| compound | symmetry | system | measured | theory | remark | result |
|---|---|---|---|---|---|---|
| CrKTe2 | R-3m, #166 | - | - | r2SCAN | - | hole mass in the heaviest direction 4.37 mₑ; holes' distance to the next band at their edge 0.00 eV; electrons' least distance to the next band, among the states near their edge 0.58 eV; holes' least distance to the next band, among the states near their edge 0.00 eV |
| Cs2O12TeW3 | P6_3, #173 | - | - | r2SCAN | without LO-TO splitting | highest zone-center phonon 971 cm⁻¹ |
| MgMn2Sb2 | P-3m1, #164 | - | - | r²SCAN+rVV10 | - | density 5.28 g/cm³; energy above competing phases 53 meV/atom; cohesive energy 3.11 eV/atom |
| Dy2PbS8Si2 | C2/c, #15 | - | - | r2SCAN | - | volume 22.8 Å³ per atom |
| F4HgK2 | I4/mmm, #139 | - | - | HSE06 | - | computed least direct gap 5.27 eV |
| Pd2InSn | Fm-3m | - | - | r2SCAN | - | magnetic moment 0.00 μB per atom |
| Rh5Zn2In33Ga4 | P4 | wavelength: 633, thickness: 10 | - | r2SCAN | - | mean absorption of a small sphere in water from 400 to 700 nm 10.3 μm² per μm³; mean absorption of a small sphere in water from 700 to 1350 nm 2.7 μm² per μm³; mean ε2 of the transitions between bands from 800 to 2500 nm 76.7 |
| CTc3 | P6_3/mmc, #194 | - | - | a learned potential, which relaxed it where DFT didn't | - | volume, as a learned potential alone relaxes it 12.09 Å³ per atom; formation energy, as a learned potential alone relaxes it 0.109 eV per atom; energy above rivals, as a learned potential alone relaxes it 170 meV per atom |
| OsO2Cl | Cmcm | - | - | r2SCAN | - | magnetic moment 0.00 μB per atom |
| As3LiSi2 | Cc, #9 | - | - | r2SCAN | - | computed least direct gap 1.09 eV |
| H2Ra | P4/nmm, #129 | - | - | LDA | - | depth of absorption at 30.4 nm by TDDFT 132.2 nm; depth of absorption at 58.4 nm by TDDFT 8.4 nm; reflectance at 30.4 nm by TDDFT 0.19 %; reflectance at 58.4 nm by TDDFT 9.3 %; depth of absorption at 30.4 nm over that at 58.4 nm 15.7 |
| AsKSr | P4/nmm, #129 | - | - | r²SCAN+rVV10 | - | volume 37.4 Å³ per atom |
| Br2Sr | Pmn2_1, #31 | - | - | r2SCAN | - | magnetic moment 0.00 μB per atom |
| MgTeO4 | Cmmm | compare: structure | - | LDA against the same structure | - | energy in LDA above the lower structure in its try's report 21 meV per atom |
| Cs3P11 | R32, #155 | - | - | an independent-particle absorption spectrum (r²SCAN, shifted to HSE06's gap) | - | birefringence at 589 nm 0.204; refractive index at 589 nm 2.46; computed height of the onset of absorption above the band gap 0.03 eV |
| YPdIn2 | Cmcm | - | - | r2SCAN | - | share of sunlight that a flat surface absorbs 43 %; plasmonic quality −ε1/ε2 at 633 nm 0.19; reflectance at 633 nm 56 %; transmittance of daylight through a film 10 nm thick 26 %; contrast of the reflectance between polarisations at 633 nm 9 points; mean ε2 of the transitions between bands from 800 to 2500 nm 30.1 |
| AgO | P4_2/mmc, #131 | - | AgO (C2/c): volume = 13.31 Å³/atom (diffraction) | HSE06 | - | volume 14.6 Å³ per atom |
| Au2Cl5Cs2 | I-42m, #121 | - | - | r²SCAN, from the Fermi surface | - | mean plasma frequency 2.39 eV |
| GaGe3Li4 | P4/mmm, #123 | - | - | r2SCAN | - | magnetic moment 0.00 μB per atom |
| BaC4O4 | C2/m, #12 | - | - | r²SCAN+rVV10 | without LO-TO splitting | highest zone-center phonon 1818 cm⁻¹ |
| Cs3GaS3 | C2/m, #12 | temperature: 300 | - | r2SCAN | - | lattice thermal conductivity in its best direction at 300 K by the Boltzmann equation in r2SCAN 0.68 W/(m K); lattice thermal conductivity in its worst direction at 300 K by the Boltzmann equation in r2SCAN 0.44 W/(m K); ratio of the best direction's lattice thermal conductivity to the worst's at 300 K by the Boltzmann equation in r2SCAN 1.54; mean lattice thermal conductivity with one isotope of each element at 300 K by the Boltzmann equation in r2SCAN 0.57 W/(m K); mean width of the phonons, as a share of their frequency, in r2SCAN at 300 K 5.9 %; share of the lattice thermal conductivity that is tunnelling between modes in r2SCAN at 300 K 19 % |
| Na5Ge(PO4)3 | R32 | - | - | r2SCAN | without LO-TO splitting | highest zone-center phonon 1178 cm⁻¹ |
| InNb6S8 | P-3, #147 | wavelength: 633, thickness: 10 | - | r²SCAN+rVV10 | - | redness a* -5; yellowness b* 4; chroma C* 6; share of sunlight that a flat surface absorbs 55 %; transmittance of daylight through a film 10 nm thick 26 %; width of the hyperbolic range of photon energy 0.51 eV |
| BaGaPb2Zn | I4mm, #107 | - | - | r2SCAN | - | density 8.13 g/cm³; energy above competing phases 30 meV/atom; cohesive energy 2.81 eV/atom; states at Fermi level 0.27 per eV per atom |
| defect chalcopyrite Al2HgS4 | - | - | - | r²SCAN+rVV10 | without LO-TO splitting | highest zone-center phonon 460 cm⁻¹ |
| Cl2Ga2HfS4 | P-3m1, #164 | - | - | r²SCAN+rVV10 | - | volume 23.2 Å³ per atom |
| LiCoAl2O5 | P2/m | - | - | r²SCAN+U, of the electrons alone, at long wavelengths | - | birefringence 0.215; refractive index 1.956 |
| AgSeF5 | P4 | - | - | r²SCAN, averaged at 300 K | - | mean hole mass 1.22 mₑ |
| Ac2In4PdTl4 | P4/mmm, #123 | - | - | r2SCAN | - | computed band gap 0.00 eV |
| elpasolite Br6Cs2LiY | - | - | Br6Cs2LiY (elpasolite, Fm-3m): density = 4.15 g/cm³ (single crystal, Ce-doped) | r²SCAN+rVV10 | - | density 4.24 g/cm³; energy above competing phases -16 meV/atom; cohesive energy 3.74 eV/atom |
| CsAuF6 | R-3 | - | - | r²SCAN+rVV10 | - | density 5.49 g/cm³; energy above competing phases -155 meV/atom; cohesive energy 2.99 eV/atom |
| D022 Al3Zr | - | - | Al3Zr (D023 tetragonal (tI16), I4/mmm): formation enthalpy = -206.4 kJ/mol (298 K, solution calorimetry in liquid Al) | r2SCAN | - | formation energy -0.49 eV per atom |